First-principles data

We ran r²SCAN on LaAuGe (No. 186) (under biaxial strain of -1.5% in the (0001) plane) and found that its theoretical band gap is 0.00 eV. When β-tin Si is calculated with PET-OMAD-S (machine-learned potential), the shear modulus (Hill average) is 46.22 GPa, the Young's modulus (Hill average) is 121.8 GPa, the elastic constant C11 is 160.2 GPa, the elastic constant C12 is 118.8 GPa, the elastic constant C13 is 71.46 GPa and the elastic constant C33 is 165.9 GPa. As measured, Si (Fd-3m) has a shear modulus of 66.2 GPa. As measured, Si (diamond, Fd-3m) has a Young's modulus of 160 GPa. We ran PET-OMAD-S (machine-learned potential) on OsSe₂ (No. 205) and found that its volume is 17.4 Å³/atom. In experiments on it, the volume is 17.52 Å³/atom (diffraction). We ran rev-vdW-DF2 on 2H-MoSSe (No. 186) (under biaxial strain of -1% in the (0001) plane) (remark: without LO-TO splitting) and found that its highest zone-center phonon is 434 cm-1. Experiment gives MoSSe (P3m1) a highest zone-centre phonon of 442 cm⁻¹ (film, 1 layer, 10 K, Raman). We ran GGA-PBEsol on zinc-blende GaSb (under biaxial strain of +1% in the (110) plane) and found that its density is 5.495 g/cm³, its mean distance to the nearest neighbour is 2.653 Å, its shortest distance from Ga to its first shell of neighbours is 2.653 Å, its longest distance from Ga to its first shell of neighbours is 2.664 Å and its strain normal to the (110) plane is -0.575 %. In experiments on unstrained GaSb (sphalerite, F-43m), the density is 5.619 g/cm³. When MgAgAs-type LuNiSb is calculated with GGA-PBEsol, the formation energy is -0.90 eV/atom. When Na3As-type Li₃P (under biaxial strain of +1% in the (112̄0) plane) is calculated with WC, the hole mass (harmonic mean over directions) is 0.611 m_e. We ran GGA-PBEsol on zinc-blende BAs (under biaxial strain of +1.2% in the (111) plane) and found that its lattice constant a is 4.808 Å, its density is 5.123 g/cm³, its mean distance to the nearest neighbour is 2.069 Å, its shortest distance from B to its first shell of neighbours is 2.069 Å, its longest distance from B to its first shell of neighbours is 2.086 Å and its strain normal to the (111) plane is -0.288 %. Experimentally, unstrained BAs (F-43m) has a density of 5.22 g/cm³. Experimentally, unstrained BAs (cubic, F-43m) has a = 4.777 Å (298 K). When Mg2Si (Fm-3m) (-0.75% uniaxial strain along [110]) is calculated with GW (G₀W₀@PBE), the theoretical smallest direct gap is 2.450 eV. Measurements on unstrained Mg2Si (Fm-3m) find a smallest direct gap of 2.17 eV (roughly, at 77 K, by reflectivity). When TiNbCo6 (P-6m2) is calculated with SevenNet-l3i5 (machine-learned potential), the formation energy is -0.23 eV/atom. When wurtzite GaN (P63mc) (-2.25% biaxial strain in the (0001) plane) is calculated with GGA-PBEsol, the shear modulus (Hill average) is 107.9 GPa, the Young's modulus (Hill average) is 277.9 GPa, the elastic constant C11 is 381.7 GPa, the elastic constant C12 is 163.7 GPa and the elastic constant C13 is 110.2 GPa. When unstrained GaN (P63mc) is measured, the shear modulus is 118 GPa, the Young's modulus is 294 GPa, the C11 is 390 GPa (298 K), the C12 is 145 GPa (298 K) and the C13 is 106 GPa (single crystal, 300 K). We ran GGA-PBEsol on WNbCSi (No. 156) and found that its formation energy is -0.20 eV/atom.